Compound & Symmetry & Case & Functional & Remark & Result & experiment \\
\hline
trigonal Nb$_{3}$WMn$_{8}$ & P3m1, No. 156 & neutral manganese antisite on the niobium site (MnNb) (next to 12 Mn, 3 Nb and 1 W), cell size N$_{atoms}$ = 36 & DFT (r2SCAN) & doubtful & density of states within about 0.4 eV of the Fermi level 1.001 states/eV per atom; spin polarisation near the Fermi level -1.41 %; net spin moment of the cell 19.42 μB; largest spin moment on one atom 3.481 μB & - \\
rhombohedral ScInO(10$\bar{1}$1) slab & R$\bar{3}$m, No. 166 & 11.8 Å thick film & DFT (LDA) & - & work function 3.75 eV & - \\
cubic LiCu$_{3}$TiTe$_{4}$ & P$\bar{4}$3m, No. 215 & - & HISS & - & calculated widest gap near the Fermi level 1.901 eV; calculated gap between filled and empty levels 1.901 eV & band gap 1.34 eV (powder, diffuse reflectance) \\
hexagonal BaTaSe$_{3}$ & P6$_{3}$/mmc, No. 194 & - & DFT (PBEsol) & - & formation energy -1.31 eV per atom & - \\
tetragonal YSc$_{2}$ZrSb$_{2}$ & I4mm, No. 107 & - & DFT (PBEsol) & - & lowest optical phonon at the zone centre (negative if imaginary) 84.33 cm⁻¹ & - \\
tetragonal La$_{2}$Rh$_{3}$ZnGe$_{4}$ & P$\bar{4}$m2, No. 115 & neutral vacant germanium site (VGe) (site 3 of 3), cell size N$_{atoms}$ = 30 & DFT (PBEsol) & - & density of states within about 0.4 eV of the Fermi level 0.612 states/eV per atom & - \\
Sc3ZnO & Pm-3m & - & DFT (r2SCAN) & - & density of states within about 0.4 eV of the Fermi level 0.438 states/eV per atom & - \\
orthorhombic potassium niobate (KNbO$_{3}$) & Amm2, No. 38 & calcium on the potassium site (CaK), substituted fraction x = 1/6 & r²SCAN-L & doubtful: it includes the strain energy of another functional's geometry & substitution energy -1.78 eV & - \\
AuZr4N3 & P63/mmc & neutral zirconium-site vacancy (6-fold site), 48-atom host supercell & r²SCAN+SOC & - & density of states within about 0.4 eV of the Fermi level 0.399 states/eV per atom & - \\
Rb2LiAlH6 & P-3m1 & neutral F interstitial, 60-atom cell, from the pure elements & DFT (PBEsol) & - & formation energy -3.17 eV & - \\
cubic InNiGe(110) slab & F$\bar{4}$3m, No. 216 & 10.4 Å thick film & DFT (PBEsol) & - & density of states within about 0.2 eV of the Fermi level 0.484 states/eV per atom & - \\
orthorhombic La$_{2}$TiRh$_{4}$Si$_{3}$ & C222, No. 21 & lead on the silicon site (PbSi) (4-fold site), substituted fraction x = 1/9 & DFT (r2SCAN) & - & substitution energy 1.44 eV & - \\
MgCdZnS3 & Cm & neutral Cd vacancy, 36-atom cell & hybrid DFT (HSE06) & doubtful: the k-mesh, or the interpolation on it, may be too coarse & calculated gap between filled and empty levels 0.071 eV & - \\
orthorhombic SrCaMgP$_{2}$ & Cmc2$_{1}$, No. 36 & - & DFT (LDA) & - & calculated band gap 1.05 eV & - \\
cubic zinc peroxide (ZnO$_{2}$) & Pa$\bar{3}$, No. 205 & (001) facet, 7.3 Å thick film & DFT (PBEsol) & - & electron affinity 3.42 eV & - \\
trigonal Fe$_{2}$Ni$_{7}$ & P$\bar{3}$1m, No. 162 & cobalt on the nickel site (CoNi) (next to 6 Fe and 6 Ni), substituted fraction x = 1/21 & SevenNet-0 (machine-learned potential) & - & substitution energy 0.03 eV & - \\
monoclinic Ta$_{4}$VGe$_{3}$ & C2/c, No. 15 & neutral germanium antisite on the tantalum site (Ge$_{\mathrm{Ta}}$), cell size N$_{atoms}$ = 32 & r²SCAN+SOC & - & density of states within about 0.4 eV of the Fermi level 0.490 states/eV per atom & - \\
rhombohedral TiW$_{6}$ & R$\bar{3}$, No. 148 & - & PET-OMAD-S (machine-learned potential) & - & elastic constant C44 98.79 GPa; Poisson's ratio (Hill average) 0.328; longitudinal speed of sound in a polycrystal 4.776 km/s; transverse speed of sound in a polycrystal 2.415 km/s; elastic Debye temperature 322.2 K & - \\
Ta$_{2}$W$_{9}$Mo & - & (10-10) film, slab thickness ca. 8 Å, Miller indices {211} referred to the underlying cubic lattice & HSE12s & - & density of states within about 0.2 eV of the Fermi level 0.539 states/eV per atom & - \\
Zr3Pt2PdZn3 & P-62m & (10-10) surface, 12.4 Å film & DFT (LDA) & - & work function 3.83 eV & - \\
tetragonal HfZr$_{3}$N$_{4}$ & P4/mmm, No. 123 & phosphorus on the nitrogen site (PN) (next to 6 Zr), substituted fraction x = 1/16 & DFT (r2SCAN) & - & lattice constant a 3.268 Å; lattice constant c 9.248 Å; mean distance from the doped site to its 6 nearest neighbours 2.438 Å; change in volume per atom 3.370 % & - \\
Pd6In5Sn3 & Cm & - & PET-OMAD-S (machine-learned potential) & - & shear modulus (Hill average) 16.39 GPa; Young's modulus (Hill average) 46.48 GPa; highest zone-centre vibration of the computed cell 204.3 cm⁻¹; energy of mixing from Pd3In4 and Pd3Sn4 in the C2/m structure -12.88 meV/atom; Poisson's ratio (Hill average) 0.418; longitudinal speed of sound in a polycrystal 3.595 km/s & - \\
orthorhombic Ca$_{2}$NbNi$_{3}$As$_{4}$ & C222, No. 21 & lead on the arsenic site (PbAs) (site 3 of 3), substituted fraction x = 1/12 & optB88-vdW & doubtful: it includes the strain energy of another functional's geometry & substitution energy 2.03 eV & - \\
cubic CaYIr(110) slab & F$\bar{4}$3m, No. 216 & 7.1 Å thick film & optB86b-vdW & - & electron affinity 3.26 eV & - \\